{"compound": "Pb₃Y₅", "space_group": "P6₃/mcm", "method": "r²SCAN", "frequency-pressure slope of the highest phonon mode [cm-1/GPa]": 4.2, "mode gamma of the highest-energy phonon": 1.34, "γ_min for phonon modes with ω ≥ 50 cm-1": 1.1, "bulk modulus [GPa]": 61}
{"compound": "Bi₂Pt₃S₂", "space_group": "I2₁3", "method": "r²SCAN", "frequency-pressure slope of the highest phonon mode [cm-1/GPa]": 2.8, "mode gamma of the highest-energy phonon": 0.64, "γ_min for phonon modes with ω ≥ 50 cm-1": 0.3, "bulk modulus [GPa]": 81}
{"compound": "gallium tantalate", "space_group": "Cmmm", "method": "r²SCAN", "frequency-pressure slope of the highest phonon mode [cm-1/GPa]": 5.2, "mode gamma of the highest-energy phonon": 1.27, "γ_min for phonon modes with ω ≥ 50 cm-1": -4.2, "bulk modulus [GPa]": 206}
{"compound": "rhombohedral barium bismuthate", "method": "r²SCAN", "frequency-pressure slope of the highest phonon mode [cm-1/GPa]": 6.0, "mode gamma of the highest-energy phonon": 1.36, "γ_min for phonon modes with ω ≥ 50 cm-1": 0.41, "bulk modulus [GPa]": 119, "measured": "BaBiO3 (C2/m): bulk modulus = 157 GPa (high-pressure X-ray diffraction)"}
{"compound": "Al₂NiSc", "space_group": "Cmcm", "method": "r²SCAN", "frequency-pressure slope of the highest phonon mode [cm-1/GPa]": 4.5, "mode gamma of the highest-energy phonon": 1.35, "γ_min for phonon modes with ω ≥ 50 cm-1": 1.05, "bulk modulus [GPa]": 113}
{"compound": "Co₃F₆O₆Sb₄", "space_group": "R3", "method": "r²SCAN+U", "frequency-pressure slope of the highest phonon mode [cm-1/GPa]": 3.2, "mode gamma of the highest-energy phonon": 0.32, "γ_min for phonon modes with ω ≥ 50 cm-1": 0.1, "bulk modulus [GPa]": 71}
{"compound": "LaY3O6", "space_group": "C2", "method": "r²SCAN", "frequency-pressure slope of the highest phonon mode [cm-1/GPa]": 5.5, "mode gamma of the highest-energy phonon": 1.31, "γ_min for phonon modes with ω ≥ 50 cm-1": -0.6, "bulk modulus [GPa]": 139}
{"compound": "ZnGa2O4", "space_group": "Imma", "method": "r²SCAN", "frequency-pressure slope of the highest phonon mode [cm-1/GPa]": 5.3, "mode gamma of the highest-energy phonon": 1.50, "γ_min for phonon modes with ω ≥ 50 cm-1": 0.25, "bulk modulus [GPa]": 206, "measured": "ZnGa2O4 (spinel, Fd-3m): bulk modulus = 233 GPa"}
{"compound": "niobium disulphide", "space_group": "R3̄m", "method": "r²SCAN+rVV10", "frequency-pressure slope of the highest phonon mode [cm-1/GPa]": 3.3, "mode gamma of the highest-energy phonon": 0.31, "γ_min for phonon modes with ω ≥ 50 cm-1": 0.31, "bulk modulus [GPa]": 38, "measured": "NbS2 (3-layer polytype, R3m): bulk modulus = 57 GPa (powder X-ray diffraction in a diamond anvil cell to 14 GPa)"}
{"compound": "CsNaGeF6", "space_group": "Pbcm", "method": "r²SCAN", "frequency-pressure slope of the highest phonon mode [cm-1/GPa]": 9.5, "mode gamma of the highest-energy phonon": 0.50, "γ_min for phonon modes with ω ≥ 50 cm-1": 0.06, "bulk modulus [GPa]": 33}
{"compound": "F₆NaRb₂V", "space_group": "R3̄m", "method": "r²SCAN+U", "frequency-pressure slope of the highest phonon mode [cm-1/GPa]": 9.1, "mode gamma of the highest-energy phonon": 0.82, "γ_min for phonon modes with ω ≥ 50 cm-1": 0.52, "bulk modulus [GPa]": 48}
{"compound": "magnesium orthoarsenate", "space_group": "P2₁/c", "method": "r²SCAN", "frequency-pressure slope of the highest phonon mode [cm-1/GPa]": 7.1, "mode gamma of the highest-energy phonon": 0.51, "γ_min for phonon modes with ω ≥ 50 cm-1": -1.1, "bulk modulus [GPa]": 67}
{"compound": "OZn₂Zr₄", "space_group": "C2/m", "method": "r²SCAN", "frequency-pressure slope of the highest phonon mode [cm-1/GPa]": 6.4, "mode gamma of the highest-energy phonon": 1.89, "γ_min for phonon modes with ω ≥ 50 cm-1": 1.0, "bulk modulus [GPa]": 131}
{"compound": "Ti2AlC MAX phase", "space_group": "P63/mmc", "method": "r²SCAN", "frequency-pressure slope of the highest phonon mode [cm-1/GPa]": 4.1, "mode gamma of the highest-energy phonon": 0.93, "γ_min for phonon modes with ω ≥ 50 cm-1": 0.81, "bulk modulus [GPa]": 146, "measured": "bulk modulus = 144 GPa (polycrystal, ultrasonic speeds of sound)"}
{"compound": "AlSb₃Zr₅", "space_group": "P6₃/mcm", "method": "r²SCAN", "frequency-pressure slope of the highest phonon mode [cm-1/GPa]": 3.6, "mode gamma of the highest-energy phonon": 1.20, "γ_min for phonon modes with ω ≥ 50 cm-1": 0.8, "bulk modulus [GPa]": 117}
{"compound": "K4EuP2S8", "space_group": "Ibam", "method": "r²SCAN+rVV10", "frequency-pressure slope of the highest phonon mode [cm-1/GPa]": 5.5, "mode gamma of the highest-energy phonon": 0.24, "γ_min for phonon modes with ω ≥ 50 cm-1": 0.11, "bulk modulus [GPa]": 26}